compound	space group	case	experiment	theory	remark	result
titanium monosilicide	Fm3̄m	-	-	LDA	-	atomic volume 15.5 Å^3/atom
In₃AlAs₄	P4̄3m	-	-	PET-OMat-S (machine-learned potential)	without LO-TO splitting	highest Γ-point phonon frequency 311 cm⁻¹
GaAl4P5	Imm2	-	-	HSE06@PBE	-	theoretical smallest direct gap 2.340 eV
cubic perovskite barium titanate	-	-	BaTiO3 (P4mm): formation enthalpy = -3.4405 eV/atom (298 K)	rSCAN	-	ΔHf -3.42 eV atom⁻¹
ErNi4Ag	F-43m	-0.5% biaxial strain in the (001) plane	-	PET-OMat-S (machine-learned potential)	-	energy difference ΔE with respect to the unstrained lattice 0.475 meV atom⁻¹; mean in-plane normal stress in the tension-positive convention -1.111 GPa
GeSb₂SeTe₃	-	2D form, uniaxial Δa/a0 = +1%, with a the shortest lattice vector	-	SevenNet-0 (machine-learned potential)	-	energy difference ΔE with respect to the unstrained lattice 0.338 meV atom⁻¹; σ2D (uniaxial, tensile positive) 0.486 N/m
Zr₃HfS₈	R3̄m	-	-	MACE-MPA-0 (machine-learned potential)	-	ΔHf -1.34 eV atom⁻¹
Ba₂SiNbS₆	P3̄m1	-	-	GGA-PBE	-	electronic density of states near the Fermi level (within about 0.2 eV) 0.306 states/eV per atom
Ga₄TeSe₂S	R3m	-	-	PBE+D3	-	effective mass of electrons 0.11 m0
monoclinic rubidium tantalate	C2/m	-	a = 9.589, b = 8.505, c = 8.135 Å (X-ray diffraction, on the paper's own axes)	GGA-PBEsol	-	lattice parameter a 9.609 Å; b 8.515 Å; cell parameter along the c axis 8.121 Å; ρ_calc 6.311 g/cm³; average distance from each atom to its closest neighbor 2.086 Å; cell angle beta (conventional cell) 95.09 °
germanium monosulfide	-	2D form, -0.8% in-plane uniaxial strain perpendicular to the shortest lattice vector	-	HSE06@PBE	-	theoretical electronic band gap 1.87 eV
AlSc₂B₃N₆	P6̄	-	-	PBE+D3(BJ)	-	effective mass of electrons 1.23 m0
zirconium titanate	Pmma	under biaxial strain of -4.5% in the (001) plane, other dimensions fixed	-	PET-MAD-S 1.6 (machine-learned potential)	-	energy difference ΔE with respect to the unstrained lattice 80.84 meV atom⁻¹; mean in-plane normal stress in the tension-positive convention -25.25 GPa
LuYCl₆	P6̄	-	-	GGA-PBEsol	-	atomic volume 22.8 Å^3/atom
Mo₂SSe₃	-	2D form, uniaxial Δa/a0 = +1.5%, with a the shortest lattice vector	-	GGA-PBE	-	theoretical smallest direct gap 1.417 eV
HZO	P4̄m2	-	-	GGA-PBE	-	frequency of the lowest Γ-point optical mode (negative values denote imaginary frequencies) 69.82 cm⁻¹